Computed values

r2SCAN meta-GGA gives rhombohedral Ba₃SeO₆ (R3̄, #148) a volume per atom of 16 Å^3/atom.
r2SCAN+rVV10 predicts that MgCdI4 (R-3m) has a volume per atom of 35 Å^3/atom.
r2SCAN meta-GGA predicts that tetragonal La₂Ag₄Al₃Sn (P4̄m2, #115) has a volume per atom of 22 Å^3/atom.
r2SCAN+U+rVV10 predicts that NaFeI4 (I-4) has a volume per atom of 42 Å^3/atom.
r2SCAN+rVV10 predicts that orthorhombic La₇PS₅ (Cmcm, #63) has a volume per atom of 26 Å^3/atom.
r2SCAN meta-GGA predicts that tetragonal Y₅RhAu₄ (P4/mmm, #123) has a volume per atom of 22 Å^3/atom.
r2SCAN+rVV10 gives triclinic C₆H₇N₃OS (P1̄, #2) a volume per atom of 9 Å^3/atom. Experimentally, it has a volume of 9.78 Å³/atom (123 K, diffraction).
r2SCAN meta-GGA predicts that RbNa2GaO3 (Cmcm) has a volume per atom of 15 Å^3/atom.